DFT results

compound & space group & system & theory & remark & result & experimental value \\
\hline
TiZrTa2Ge2 & I4mm & - & HSE12s & - & density of electronic states g(E) within roughly 0.2 eV on either side of the Fermi level 0.379 states/eV per atom & - \\
elpasolite BiAgCs2Cl6 & - & -1.6% biaxial strain parallel to (001) & DFT-PBEsol & without LO-TO splitting & ω_max(Γ) 285 1/cm & unstrained BiAgCs2Cl6 (Fm-3m): highest zone-centre phonon 282 cm⁻¹ (powder, Raman) \\
AlIn2Sc & I-4m2, #119 & - & AM05 & without LO-TO splitting & ω_max(Γ) 231 1/cm & - \\
PtCa2B & R3m, #160 & - & rSCAN & - & volume per atom 24 Å³/atom & - \\
IrSrGe2 & R-3m, #166 & lattice parameters set to SrNiGe2 values & r2SCAN+rVV10 & - & calculated electronic band gap 0.0 eV & - \\
SnIn2Cu6Rh3 & C2/m, #12 & - & MACE-MPA-0 (machine-learned potential) & - & polycrystalline transverse sound velocity 2.408 km s⁻¹; Debye temperature from elastic wave velocities 328.3 K & - \\
GaAs & P63/mmc & on the lattice of AlAs & DFT-HSE06 & - & calculated electronic band gap 0.0 eV & unstrained GaAs (cubic, F-43m): band gap 1.42 eV (direct) \\
InAl4N5 & I-4m2 & - & DFT-HSE06 & - & formation energy from the elements -1.1 eV per atom & - \\
MgBa & P4/mmm, #123 & - & MACE-MPA-0 (machine-learned potential) & - & volume per atom 41 Å³/atom & - \\
SrRuO3 & I4/mcm & +0.5% biaxial strain in the (110) plane & DFT-r2SCAN & without LO-TO splitting & ω_max(Γ) 641 1/cm & - \\
WTiB2 & Amm2, #38 & - & OFR2 & - & density of electronic states g(E) within roughly 0.2 eV on either side of the Fermi level 0.205 states/eV per atom; Fermi velocity averaged over the Fermi surface 4.639 10⁵ m/s & - \\
Hf4Ge4SeS3 & I4mm, #107 & - & DFT-PBEsol & - & polycrystalline transverse sound velocity 3.047 km s⁻¹; Debye temperature from elastic wave velocities 388.6 K & - \\
Nb5Ga & P2/m & +0.75% uniaxial strain along [100] & DFT-HSE06 & - & calculated electronic band gap 0.0 eV & - \\
Y2O2Te & I4/mmm, #139 & - & DFT-HSE06 & - & volume per atom 19 Å³/atom & - \\
MoTa2Ti & Fm-3m, #225 & - & DFT-HSE06 & - & calculated electronic band gap 0.0 eV & - \\
MgRu2Al3 & P4/mmm & - & DFT-HSE06 & - & density of electronic states g(E) within roughly 0.2 eV on either side of the Fermi level 0.190 states/eV per atom & - \\